| Compound | Space group | Case | experiment | Method | Remark | Result |
|---|---|---|---|---|---|---|
| Sr2IrH5 | I4mm | - | Sr2IrH5 (fluorite-type metal lattice, Fm-3m): density 5.46 g/cm³ | DFT (r2SCAN) | - | cell length a 5.330 angstrom; unit cell dimension c 7.838 angstrom; density 5.556 g/cm3; mean nearest-neighbor separation 1.942 angstrom |
| C28H18N2O2 | P2_1/c | at 1.5 GPa | C28H18N2O2 (P21/c): a = 21.28, b = 7.011, c = 6.54 Å (single crystal, 271 K, single-crystal X-ray diffraction, on the paper's own axes) | r²SCAN+D3(BJ) | - | cell length a 20.95 angstrom; cell parameter along the b axis 6.503 angstrom; unit cell dimension c 6.217 angstrom; density 1.626 g/cm3; mean nearest-neighbor separation 1.148 angstrom; shortest H nearest-neighbour distance 1.012 angstrom |
| O1-NiO2 | P-3m1 | -0.8% uniaxial strain along [1-100] | - | HSE06+D3 | - | cell length a 2.745 angstrom; density 4.993 g/cm3; mean nearest-neighbor separation 1.841 angstrom; shortest Ni nearest-neighbour distance 1.841 angstrom; d_max from Ni to its first coordination shell 1.846 angstrom; mean lateral strain ε_lat 0.246 % |
| ZrMn2Pd9 | P4/mmm | - | - | DFT-PBEsol | - | cell length a 3.904 angstrom; unit cell dimension c 11.62 angstrom; density 10.86 g/cm3; mean nearest-neighbor separation 2.725 angstrom |
| AgCu8 | P-31m | -0.5% uniaxial strain along [1-100] | - | DFT (r2SCAN) | - | cell length a 4.467 angstrom; unit cell dimension c 6.302 angstrom; density 9.364 g/cm3; mean nearest-neighbor separation 2.512 angstrom; shortest Ag nearest-neighbour distance 2.577 angstrom; d_max from Ag to its first coordination shell 2.623 angstrom |
| Ba6ZrO8 | Fm-3m | - | - | hybrid DFT (HSE06) | - | cell length a 10.74 angstrom; density 5.585 g/cm3; mean nearest-neighbor separation 2.438 angstrom |
| ZnAl2SnN4 | Pm | -1% biaxial strain in the (001) plane | - | DFT (r2SCAN) | - | cell length a 5.230 angstrom; cell parameter along the b axis 3.204 angstrom; unit cell dimension c 5.620 angstrom; density 5.184 g/cm3; mean nearest-neighbor separation 1.911 angstrom; shortest Al nearest-neighbour distance 1.856 angstrom |
| Ni2In3 | P-3m1 | -1.2% uniaxial strain along [0001] | unstrained Ni2In3 (δ', D5_13, P-3m1): a = 4.39, c = 5.3 Å | DFT (r2SCAN) | - | cell length a 4.392 angstrom; unit cell dimension c 5.252 angstrom; density 8.740 g/cm3; mean nearest-neighbor separation 2.610 angstrom; shortest In nearest-neighbour distance 2.601 angstrom; d_max from In to its first coordination shell 3.144 angstrom |
| RuCo2Ni2Si10 | R3m | at 3 GPa | - | DFT (r2SCAN) | - | cell length a 3.755 angstrom; unit cell dimension c 47.56 angstrom; density 5.293 g/cm3; mean nearest-neighbor separation 2.285 angstrom; shortest Ru nearest-neighbour distance 2.368 angstrom; d_max from Ru to its first coordination shell 2.554 angstrom |
| CsScH2P2O8 | P2_1/c | - | a = 5.364, b = 9.16, c = 14.705 Å (single crystal, 295 K, single-crystal X-ray diffraction, on the paper's own axes) | DFT (r2SCAN) | - | cell length a 5.375 angstrom; cell parameter along the b axis 9.206 angstrom; unit cell dimension c 14.68 angstrom; density 3.392 g/cm3; mean nearest-neighbor separation 1.517 angstrom; ∠(a, c) of the conventional cell 94.22 degrees |
| Hf2PdSb3 | P-4m2 | - | - | DFT (r2SCAN) | - | cell length a 3.937 angstrom; unit cell dimension c 8.544 angstrom; density 10.39 g/cm3; mean nearest-neighbor separation 2.898 angstrom |
| CaPdPO6 | P312 | -1.2% biaxial strain in the (0001) plane | - | DFT (r2SCAN) | - | cell length a 4.819 angstrom; unit cell dimension c 5.041 angstrom; density 4.479 g/cm3; mean nearest-neighbor separation 1.796 angstrom; shortest P nearest-neighbour distance 1.695 angstrom; d_max from P to its first coordination shell 1.695 angstrom |
| α-CTa2 | P-3m1 | at 7.5 GPa | CTa2 (P-3m1) at ambient pressure: a = 3.097, c = 4.94 Å, density 15.1 g/cm³ (298 K) | DFT (r2SCAN) | - | cell length a 3.086 angstrom; unit cell dimension c 4.905 angstrom; density 15.35 g/cm3; mean nearest-neighbor separation 2.176 angstrom; shortest Ta nearest-neighbour distance 2.176 angstrom; d_max from Ta to its first coordination shell 2.176 angstrom |
| sulphur (S) | P2_1/c | at 4 GPa | S (P21/c): a = 9.68, b = 7.641, c = 9.409 Å (163 K, X-ray structure analysis, on the paper's own axes); S (monoclinic, P21/c) at ambient pressure: density 2 g/cm³ (298 K) | r²SCAN+D3(BJ) | - | cell length a 9.225 angstrom; unit cell dimension c 8.598 angstrom; density 2.621 g/cm3; mean nearest-neighbor separation 2.000 angstrom; shortest S nearest-neighbour distance 1.973 angstrom; d_max from S to its first coordination shell 2.167 angstrom |
| C10H8As3O6Ta | C2 | - | - | r²SCAN+D3(BJ) | doubtful | cell length a 10.05 angstrom |
| strontium indium oxide (SrIn2O4) | Ama2 | +1.5% biaxial strain in the (001) plane | - | DFT (r2SCAN) | - | cell length a 9.082 angstrom; cell parameter along the b axis 9.527 angstrom; unit cell dimension c 5.829 angstrom; density 5.021 g/cm3; mean nearest-neighbor separation 2.103 angstrom; shortest In nearest-neighbour distance 2.034 angstrom |